First-principles data

optB86b-vdW predicts that Ce2O3 (P-3m1) has a formation energy of -3.5 eV/atom. As measured, Ce2O3 (P-3m1) has a formation enthalpy of -1800 kJ/mol (298 K). r2SCAN+D3 gives rock-salt TmAs (Fm-3m) a volume per atom of 23 A^3/atom. Experiment gives it a volume of 23.28 Å³/atom (diffraction). r2SCAN+rVV10 predicts that VNaSi$_2$O$_6$ (No. 15) has a formation energy of -2.9 eV/atom. DFT (PBE) predicts that RbOs2O6 (Fd-3m) has a longitudinal sound speed c$_l$ of 5.88 km/s, a transverse sound speed c$_T$ of 3.43 km/s and a θ$_{Debye}$ of 461 K. When it is measured, the Debye temperature is 186 K (β-pyrochlore). r2SCAN0 predicts that RbAg2SbS4 (P3221) has an a of 6.670 Å and a lattice parameter c of 16.748 Å. In the lab, it shows a = 6.63, c = 16.7 Å (crystal structure determination). PBE0 predicts that rock-salt LiBr has a highest Γ phonon frequency (with NAC) of 332 cm⁻¹ and a LO phonon frequency at Γ of 332 cm⁻¹. In the lab, it shows a zone-centre LO phonon of 325 cm⁻¹ (NaCl type, infrared reflectivity oscillator fit). PBE0 gives bixbyite-type Tm$_2$S$_3$ (remark: 4f levels left out) a theoretical minimum direct band gap of 3.90 eV. rev-vdW-DF2 predicts that Cs$_3$As (No. 185) has an a of 10.726 Å and a lattice parameter c of 11.158 Å. Experiment gives it a = 10.783, c = 11.147 Å (293 K, diffraction). rev-vdW-DF2 predicts that TaCl$_3$ (No. 12) has a formation energy of -1.4 eV/atom. In the lab, TaCl3 (phase not stated) shows a formation enthalpy of -581.6 kJ/mol (298 K). BLYP predicts that livingstonite HgSb$_4$S$_8$ (remark: it relaxed far from the starting structure) has a formation energy of -0.2 eV/atom. r2SCAN+U+rVV10 predicts that FeTe$_2$O$_5$Br (No. 14) (remark: in its own antiferromagnetic order) has a magnetization M of 0.0 μB per atom. DFT (PBE) gives ZnBa$_3$Sb$_2$O$_9$ (No. 194) an a of 5.922 Å and a lattice parameter c of 14.690 Å. Measurements on it find a = 5.857 Å (6-layer polytype, 295 K, powder X-ray diffraction). revTPSS predicts that ErPO4 (I41/amd) (remark: 4f levels left out) has a theoretical band-gap energy of 6.2 eV. MS2 predicts that VAgCs$_2$S$_4$ (No. 70) has a theoretical band-gap energy of 1.7 eV. DFT (PBEsol) predicts that CdYCsSe$_3$ (No. 63) has a formation energy of -1.4 eV/atom. r2SCAN+D4 predicts that chalcopyrite CdSnAs2 (I-42d) has a formation energy of -0.2 eV/atom. In the lab, it shows a formation enthalpy of -60.7 kJ/mol.